DFT results

Within DFT (PBEsol), In₂Ti₂N (space group R3̄m) is found to have a K0 of 115 GPa.

Within PET-OMAD-S (machine-learned potential), zircon-type calcium chromate(VI) is found to have a Hill-averaged shear modulus GH of 31.31 GPa, a Young's modulus (Voigt–Reuss–Hill average) of 82.46 GPa, an elastic stiffness c11 of 138.1 GPa, an elastic stiffness c12 of 23.93 GPa, an elastic stiffness c13 of 45.46 GPa and an elastic stiffness c33 of 181.6 GPa.

Within r²SCAN+rVV10, InCdTi₁₀ (space group C2/m) is found to have a mean atomic volume of 17.6 A^3/atom.

In2HfCl2Br4 (space group C2/m) was studied in DFT (LDA), where its calculated lowest direct band-gap energy E_dir equals 2.212 eV.

NiAs-type SnIr (space group P6₃/mmc) was studied in HSE12s, where its mean density of states in a window of roughly ±0.4 eV centred on EF equals 0.315 states/eV per atom.

Within rVV10, Zr3TiP2Te4 (space group Pm) is found to have a K0 of 46 GPa.

ordered MgIn₀.₇₅Ga₀.₂₅ (space group P4/mmm) was studied in optB86b-vdW (remark: doubtful: it includes the strain energy of another functional's geometry), where its formation energy from the elements equals -0.11 eV atom⁻¹.

PtRuW₂ (space group I4/mmm) was studied in SevenNet-l3i5 (machine-learned potential), where its Hill-averaged shear modulus GH equals 77.25 GPa, its Young's modulus (Voigt–Reuss–Hill average) equals 213.7 GPa, its elastic stiffness c11 equals 341.9 GPa, its elastic stiffness c12 equals 306.0 GPa, its elastic stiffness c13 equals 245.4 GPa and its elastic stiffness c33 equals 477.4 GPa.

Cu₃PtCa₂ (space group R3̄m) was studied in DFT (PBEsol), where its frequency of the lowest Γ-point optical mode (negative values denote imaginary frequencies) equals 115.6 1/cm, its ρph(300 K) in the ab plane equals 19.58 μΩ cm, its c-axis electron-phonon resistivity at 300 K equals 23.96 μΩ cm, its λe-ph equals 0.299 and its electron mean free path (EMFP) at 300 K equals 8.965 nm.

In₃Ti₄ (space group P6/mmm) was studied in SCAN+rVV10, where its mean density of states in a window of roughly ±0.2 eV centred on EF equals 0.471 states/eV per atom.

CuTi₃ (space group Pm3̄n) (in the unit cell of Ti₃Au) was studied in DFT (PBEsol), where its frequency of the lowest Γ-point optical mode (negative values denote imaginary frequencies) equals 118.7 1/cm.

SnTi₂ (space group P6₃/mmc) (biaxially strained by -3% in the (0001) plane) was studied in HSE12, where its frequency of the lowest Γ-point optical mode (negative values denote imaginary frequencies) equals 89.49 1/cm.

Measurements on CrPt3 (Pm-3m) find a net moment of 0.63 μB/atom (from the magnetisation, on an annealed alloy). Within r²SCAN+SOC, L12 CrPt3 (space group Pm-3m) (+0.75% biaxial strain in the (001) plane) is found to have a magnetic moment per atom of 0.76 μB/atom.

Within SCAN, CoSnSb (space group F-43m) is found to have a formation energy from the elements of 0.01 eV atom⁻¹.

In2Ga2AlP5 (space group I-4m2) was studied in hybrid DFT (HSE06), where its mean atomic volume equals 22.4 A^3/atom.

AlRuSr₂O₆ (space group Fm3̄m) (biaxially strained by +1% in the (001) plane) was studied in DFT (r2SCAN) (remark: not the ground state), where its mean atomic volume equals 11.6 A^3/atom.